Calculated properties

1. monoclinic HfO2 (P21/c), interstitial Au, in the growth that favours it most: r2SCAN with HSE06 band edges (remark: further charges may be stable) formation energy with Fermi level in mid gap 5.87 eV
2. ZnRh2Se4 (Fd-3m, No. 227), rhodium vacancy (V_Rh), in the growth that favours it most: r2SCAN with HSE06 band edges formation energy with Fermi level at valence band top (charge -1) 2.71 eV, formation energy with Fermi level at valence band top (charge -2) 3.90 eV, formation energy with Fermi level at valence band top (charge -3) 5.36 eV
3. Ba5Sb4 (Cmce), (001) surface, ending in 2 Ba over Sb, from the bulk band edges: r2SCAN+rVV10 ionization energy 2.3 eV
4. diamond-cubic C, interstitial vanadium diffusion, singly positive: hybrid DFT (HSE06) migration barrier (in all three dimensions) 2.99 eV
5. MnCo5Al4 (P4/mmm, No. 123), (110) face, terminated by MnCo5Al4 over MnCo5Al4: DFT (r2SCAN) surface energy 2.3 J/m2
6. YCuOSe (P4/nmm), Cu vacancy: hybrid DFT (HSE06) transition level above valence band (0/-1) 0.04 eV, transition level below conduction band (0/-1) 2.39 eV
7. CuAu-I ordered In0.5Ga0.5As (P-4m2, No. 115), tellurium–vacancy complex (Te_As–V_In), an ordered alloy: hybrid DFT (HSE06) (remark: shallow levels aren't counted) highest stable charge 0 e, lowest stable charge -2 e
8. M-type LuTaO4, antisite lutetium on the tantalum sublattice (Lu_Ta), in the growth that favours it most: r2SCAN with HSE06 band edges (remark: further charges may be stable) formation energy with Fermi level in mid gap 0.25 eV
9. MgCN2 (P6_3/mmc, No. 194), aluminum at the magnesium position (Al_Mg): r2SCAN with HSE06 band edges (remark: further charges may be stable) transition level above valence band (+1/0) 3.45 eV, transition level below conduction band (+1/0) 1.52 eV
10. Al2CS (I-42d, No. 122), nitrogen at the sulfur position (N_S): r2SCAN with HSE06 band edges (remark: further charges may be stable) transition level above valence band (0/-1) 0.56 eV, transition level below conduction band (0/-1) 1.97 eV
11. trigonal Se (P3121), N on Se's site, in the growth that favours it most: r2SCAN+rVV10 with HSE06 band edges formation energy with Fermi level in mid gap 3.37 eV
12. Mg2HfO4 (C2/m, No. 12), magnesium interstitial (Mg_i), in the growth that favours it most: r2SCAN with HSE06 band edges formation energy with Fermi level in mid gap -1.80 eV
13. TiO2, Na migration by the interstitial mechanism, rutile, charge +1: CCSD(T) embedded in RPA+ (remark: this method missed its lab check) migration barrier (along [0 0 1]) 0.05 eV
14. BaMgF4 (Cmc2_1, No. 36), neutral barium vacancy (V_Ba), Ba-rich: DFT (r2SCAN) unrelaxed formation energy 15.56 eV, change of net moment 2 μB
15. 6R-TaSe2, (0001) face, terminated by Se over Ta, Se and Se: r2SCAN+rVV10 work function 4.8 eV; vs observed: TaSe2 (P63/mmc): work function 5.5 eV (film, 4 layers, in-situ ultraviolet photoemission)
16. SrPd2Al5 (Immm, No. 71), (011) face, terminated by half a layer of Sr over Al: DFT (r2SCAN) surface energy 1.3 J/m2
17. CuSnSbS4 (Imma, No. 74), (101) face, terminated by half a layer of Sb over Cu: DFT (r2SCAN) outer atoms move out from slab middle (Sb) -0.19 Å
18. Sr3NiPtO6 (R-3c, No. 167), (01-12) face, terminated by O over SrNi, from the bulk band edges: r2SCAN+U ionization energy 4.9 eV
19. La5Gd3O12 (P1, No. 1), (010) face, terminated by GdO2 over La2O, from the bulk band edges: hybrid DFT (HSE06) ionization energy 5.1 eV
20. ordered In0.75Al0.25Sb (P-43m, No. 215), (210) face, terminated by Sb over InAl, from the bulk band edges: hybrid DFT (HSE06) electron affinity 3.8 eV
21. omega-Zr (P6/mmm), (10-11) surface, ending in Zr over Zr and Zr: DFT (r2SCAN) tensile surface stress averaged over directions 2.1 N/m
22. RhMg0.767Ga0.233 (Pm-3m, No. 221), randomly mixed alloy: DFT (r2SCAN) energy of formation -0.6 eV/atom
23. SnO (Pmn2_1, No. 31), interstitial hydrogen atom (H_i): r2SCAN+rVV10 with HSE06 band edges emission width at 300 K (hole capture at charge -1) 0.40 eV
24. MgCo2B2 (I4/mmm, No. 139), (001) face, terminated by Mg over B: DFT (r2SCAN) work function 3.6 eV
25. MgGaVO4 (Imma), (001) surface, ending in 2 O over 2 Mg, from the bulk band edges: hybrid DFT (HSE06) ionization energy 5.8 eV
26. SnGeS3 (P2_1/c, No. 14), antisite sulfur on the tin sublattice (S_Sn): DD-RSH-CAM (remark: further charges may be stable) transition level above valence band (+2/0) 0.33 eV, transition level below conduction band (+2/0) 2.12 eV
27. BaAg2GaSn (Imm2, No. 44), (112) face, terminated by Ag over Ag and BaSn and, on the other side, terminated by Ga over BaSn: DFT (r2SCAN) mean surface energy 0.63 J/m², mean tensile surface stress averaged over directions 0.7 N/m
28. CuAlTeSe (Cc, No. 9), (110) face, terminated by Se over Al, Se and Al, from the bulk band edges: DFT (r2SCAN) electron affinity 3.7 eV
29. Cr3GeC (Cmcm, No. 63), (001) face, terminated by CrGe over Cr: DFT (r2SCAN) work function 4.3 eV
30. WSe0.5Te1.5 (P6_3/mmc, No. 194), randomly mixed alloy: r2SCAN+rVV10 energy of formation -0.2 eV/atom
31. ordered Ba0.25Sr0.75TiO3 (P4/mmm, No. 123): DFT (r2SCAN) nearest neighbours (Ti–O) 1.94 Å, nearest neighbours (Sr–O) 2.74 Å, nearest neighbours (Ba–O) 2.78 Å
32. Fe2GeO5 (P-1), (011) surface, ending in O over O and Fe: r2SCAN+U moment within spheres of topmost atoms (Fe) 3.78 μB